DFT results

Crystal; Space group; Case; Functional; Remark; Result; expt.
chalcopyrite MgSiAs2; -; under +1.5% shear between [100] and [001]; TASK; -; "threshold energy for strong absorption (10 per micrometer) 3.331 eV; 589 nm reflectivity 23.73 %; index of refraction n for 589 nm light 2.899; optical extinction coefficient at a wavelength of 589 nm 0.000; index of refraction n for 193 nm light 1.896; optical extinction coefficient at a wavelength of 193 nm 2.462"; -
tetragonal C1 Cd1 Mn1 Ti2; I4/mmm; using the Sc2MnCdC cell parameters; hybrid DFT (HSE06); -; calculated E_gap 0.00 eV; -
cubic Ga1 Ni1 Pd1 Rh1; F-43m; -; OFR2; -; magnetic moment 0.23 μB/atom; -
tetragonal CsO2; -; -; DFT (r2SCAN); doubtful: the average over energy may be far from the value at the Fermi level itself, and can even change the other way; density of states N(E) averaged over approximately E_F ± 0.2 eV 2.309 states/eV per atom; -
tetragonal Cu1 Mg5; P4/mmm; -; DFT-PBEsol; doubtful; density of states N(E) averaged over approximately E_F ± 0.2 eV 0.382 states/eV per atom; -
monoclinic Ba8 H8 Se1 Te3; C2/m; -; PET-OMat-S (machine-learned potential); -; bulk modulus B 30 GPa; -
orthorhombic Co1 Cu1; Pmma; -; r2SCAN+SOC; -; calculated E_gap 0.00 eV; -
monoclinic Cd3 Te5 Zn2; Cm; -0.8% equibiaxial strain in (100); hybrid DFT (HSE06); doubtful: the k-mesh, or the interpolation on it, may be too coarse; calculated direct gap E_g,dir 1.722 eV; Zn0.40Cd0.60Te (alloy, F-43m): band gap = 1.84 eV (film, 4.5 K, exciton photoluminescence plus binding energy)
hexagonal C1 Mo1; P63/mmc; -; DFT (LDA); doubtful: it includes the strain energy of another functional's geometry; total energy with respect to the WC structure type 247.9 meV/atom; -
hexagonal He; P63/mmc; -; r2SCAN+D3(BJ); doubtful: two programs disagree under rVV10; atomic volume 45.9 Å³/atom; -
cubic Np1 Sn3; Pm-3m; -; DFT (r2SCAN); -; magnetic moment 0.00 μB/atom; -
tetragonal Cd2 Se1 Te1; P4/nmm; -; vdW-DF3-opt1; -; density of states N(E) averaged over approximately E_F ± 0.2 eV 0.356 states/eV per atom; -
tetragonal Mn4 Nb5 Ru1; P4/mmm; +3% equibiaxial strain in (001), other strain components zero; DFT-PBEsol; -; "elastic strain energy 41.67 meV/atom; average of the two in-plane principal stresses (tension taken as positive) 15.06 GPa"; -
triclinic C14H12O8S4; P-1; uniaxial strain ε = +3.6% along [100]; rVV10; doubtful: the cell isn't fully relaxed; "direction-averaged hole mass m_h (harmonic mean) 2.189 mₑ; elastic strain energy 0.571 meV/atom; uniaxial stress σ (positive in tension) 0.462 GPa"; -
ScAgCu4; F-43m; -; HISS; -; density of states N(E) averaged over approximately E_F ± 0.2 eV 0.425 states/eV per atom; -
trigonal Hf2 O9 Pb1 Sr3; P-3m1; -; MACE-MPA-0 (machine-learned potential); -; atomic volume 14.6 Å³/atom; -
trigonal Al3 Pt2; P-3m1; uniaxial strain ε = -1.2% along [0001]; hybrid DFT (HSE06); -; "density of states N(E) averaged over approximately E_F ± 0.2 eV 0.155 states/eV per atom; elastic strain energy 2.003 meV/atom; uniaxial stress σ (positive in tension) -3.418 GPa"; -
P2O5; C2/c; -; hybrid DFT (HSE06); -; calculated E_gap 7.24 eV; P2O5 (amorphous): optical gap = 8.6 eV (UV absorption edge)
trigonal Hg2 Mg1 Te3; P-3m1; -; PET-OMat-S (machine-learned potential); -; ΔH_f -0.24 eV per atom; -
Nb5Ir7; Pmm2; +2.4% uniaxial strain along [010]; DFT (r2SCAN); -; "longest Ir bond length in the first coordination shell 2.991 Å; mean transverse strain ε_trans -0.643 %"; -
full-Heusler Co2FeGe; -; -; DFT (LDA); -; Debye temperature derived from elastic moduli 317.0 K; -
triclinic C4H8N2O2Se; P-1; uniaxial strain ε = -1.5% along [010]; HSE06+D3; doubtful: the differences between the cells may be largely numerical noise or rounding; elastic strain energy 0.089 meV/atom; -
monoclinic Ge1 Li2 S4 Sn1; Cm; -0.5% equibiaxial strain in (100); DFT (r2SCAN); doubtful; direction-averaged hole mass m_h (harmonic mean) 0.659 mₑ; -
orthorhombic Ag1 Li1 Sc2 Se4; Ima2; -; DFT (r2SCAN); -; calculated E_gap 0.95 eV; -
orthorhombic Cs2 Ni1 Rh2 S4; Cmme; -0.8% equibiaxial strain in (001); DFT (r2SCAN); -; calculated direct gap E_g,dir 0.369 eV; -
rhombohedral Al1 Gd1 H6; R-3m; using the PrAlH6 cell parameters; DFT-PBEsol; -; calculated E_gap 1.41 eV; -
orthorhombic Ca1 Ir1 Pd1; Imma; -; DFT-PBEsol; -; ΔH_f -0.51 eV per atom; -
trigonal Cr1 Na1 Se2; P-3m1; at a pressure of 3 GPa; WC; -; magnetic moment 0.75 μB/atom; Cr1 Na1 Se2 (R-3m) at ambient pressure: saturation moment per atom = 0.75 μB (single crystal, in a saturating field, 2 K, SQUID magnetometry)
cubic H6 Mg2 Ru1; Fm-3m; uniaxial strain ε = -2% along [111]; DFT (r2SCAN); -; electron band mass 0.72 mₑ; -
C12H12Te4; C2/m; at 4.5 GPa; r2SCAN+D3(BJ); -; calculated E_gap 0.23 eV; -
cubic Te; Pm-3m; at a pressure of 1.5 GPa; HSE12s; -; atomic volume 30.5 Å³/atom; Te (P3121) at ambient pressure: volume = 34.00 Å³/atom (diffraction)
orthorhombic Ca3 Cd1 S4; Pmmm; -; hybrid DFT (HSE06); -; "threshold energy for strong absorption (10 per micrometer) 4.253 eV; 589 nm reflectivity 15.86 %; index of refraction n for 589 nm light 2.324; optical extinction coefficient at a wavelength of 589 nm 0.000; index of refraction n for 193 nm light 2.683; optical extinction coefficient at a wavelength of 193 nm 1.405"; -